Ni11As8 (P41212): theory against experiment

### Density
| source | value | notes |
|---|---|---|
| DFT-r2SCAN | 8.16 g/cm³ | calculated |
| lab | 8 g/cm³ | maucherite, specific gravity of mineral |
| lab | 8.02 g/cm³ | maucherite, calculated from X-ray cell |

### Volume
| source | value | notes |
|---|---|---|
| DFT-r2SCAN | 13.34 Å³/atom | calculated |
| lab | 13.56 Å³/atom | diffraction |